Computed values

At the GGA-PBE level, DyBr3 in R-3 shows a V/N of 41.5 Å^3/atom. At the GGA-PBE level, BaRh4B4 in P42/n shows a V/N of 13.3 Å^3/atom. According to r²SCAN, orthorhombic copper diselenide has a V/N of 19.6 Å^3/atom. In experiments on CuSe2 (Pnnm), the volume is 20.40 Å³/atom (diffraction). According to GGA-PBE, SbOF in Ibam has a V/N of 14.7 Å^3/atom. In the lab, SbOF (Pnma) shows a volume of 16.62 Å³/atom (diffraction). According to r²SCAN, Co2F7 in P21 has a V/N of 11.8 Å^3/atom. According to r²SCAN+U, Li2CrO3 in P-1 has a V/N of 7.9 Å^3/atom. At the r²SCAN+U level, Na3Cu2Ni3O10 in C2/m shows a V/N of 11.2 Å^3/atom. At the r²SCAN+U level, K3Sc2V2F13 in I4/mmm shows a V/N of 13.5 Å^3/atom. At the r²SCAN level, RbXeF5 in Cm shows a V/N of 18.6 Å^3/atom. At the r²SCAN level, LiIrGe in Fdd2 shows a V/N of 12.9 Å^3/atom. According to r²SCAN, LaZn in Pnma has a V/N of 26.3 Å^3/atom. Experimentally, LaZn (Pm-3m) has a volume of 26.37 Å³/atom (diffraction). According to r²SCAN+U, Mn3O4 in Pbcm has a V/N of 10.2 Å^3/atom. Measurements on Mn3O4 (I41/amd) find a volume of 11.22 Å³/atom (diffraction).